Within PBEsol, Ba3ScO in Pm-3m, No. 221 (remark: without LO-TO splitting) is found to have a highest zone-center phonon frequency of 147 cm⁻¹. Within revTPSS, TeO2 in C2/c (remark: doubtful: it includes the strain energy of another functional's geometry) is found to have a formation energy of -1.0 eV per atom. As measured, TeO2 (P41212) has a formation enthalpy of -322.6 kJ/mol (298 K). Within PBEsol, BaHfSe3 in I4/mcm, No. 140 is found to have a mean electron effective mass of 0.28 electron masses. SrHgGeSe4 in Ama2 (at 3 GPa) was studied in r2SCAN0, where its calculated smallest direct gap equals 2.792 eV. In the lab, SrHgGeSe4 (Ama2) at ambient pressure shows a band gap of 2.42 eV (powder). SrHfS3 (strontium hafnium sulfide) in I4/mcm, No. 140 was studied in MS0, where its formation energy equals -1.9 eV per atom. MgPb2Sn2Se5 in R3m, No. 160 was studied in PET-OMAD-S (machine-learned potential), where its formation energy equals -0.6 eV per atom. Ag5Si3 in C2/m, No. 12 was studied in r2SCAN, where its volume equals 17 Å³ per atom. Hf3Pd4Si4 in Immm, No. 71 was studied in r2SCAN+rVV10, where its density of states within about 0.4 eV of the Fermi level equals 0.296 states/eV per atom. FeSbO4 (iron(III) antimonate) in I4_1md, No. 109 (ε_biax = +1.2% in the (001) plane) was studied in r2SCAN, where its energy relative to the unstrained cell equals 3.245 meV/atom and its mean in-plane stress, positive in tension equals 3.847 GPa. LaYGeN2O2 in P3m1, No. 156 was studied in rSCAN (remark: doubtful: it includes the strain energy of another functional's geometry), where its formation energy equals -1.9 eV per atom. Within r2SCAN, Ba2CoAl in R3m, No. 160 is found to have a volume of 36 Å³ per atom. Within r2SCAN, BaAu4Sn in F-43m, No. 216 is found to have a volume of 23 Å³ per atom. MnGe in P6/mmm (no spin) was studied in MVS, where its calculated band gap equals 0.0 eV. Measurements on MnGe (P213) find a band gap of 0 eV (a metal, no gap). Within PBEsol, Nb4Ru5Ag in C2/m is found to have a volume of 15 Å³ per atom. Co2Al3 in I4/mmm, No. 139 was studied in r2SCAN, where its volume equals 12 Å³ per atom. HfTaTeSSe2 in Pm, No. 6 (ε_biax = -1.2% in the (001) plane) was studied in HSE06, where its density of states within about 0.4 eV of the Fermi level equals 0.347 states/eV per atom. Within r2SCAN, Ca2MgS3 in P-3m1, No. 164 is found to have a lowest optical phonon at the zone centre (negative if imaginary) of 126.3 cm⁻¹. BaLaNO in R3m, No. 160 (ε_biax = -2.4% in the (0001) plane) was studied in MACE-MPA-0 (machine-learned potential), where its energy relative to the unstrained cell equals 13.07 meV/atom and its mean in-plane stress, positive in tension equals -4.526 GPa. Sb4SiSe8 in F-43m, No. 216 was studied in r2SCAN, where its mean electron effective mass equals 0.23 electron masses. Within HSEsol, an isolated sheet of C3NH5Br is found to have a calculated smallest direct gap of 5.284 eV. InAl3BSb5 in R3m, No. 160 was studied in LDA, where its volume equals 27 Å³ per atom. C8H8N2O2 in C2/c, No. 15 (external pressure of 4.5 GPa) was studied in HSE06+D3(BJ), where its mean electron effective mass equals 1.37 electron masses. Be3HgTe4 in P-43m, No. 215 was studied in PBEsol, where its mean electron effective mass equals 0.14 electron masses. Within PET-OMAD-S (machine-learned potential), In5NP2As2 in R3m, No. 160 is found to have a volume of 24 Å³ per atom.